Calculated properties

[PBE+D3] alpha-B, 7.5 GPa: average volume per atom = 6.9 Å^3/atom; vs experiment: B (R-3m) at ambient pressure: volume 7.32 Å³/atom (diffraction)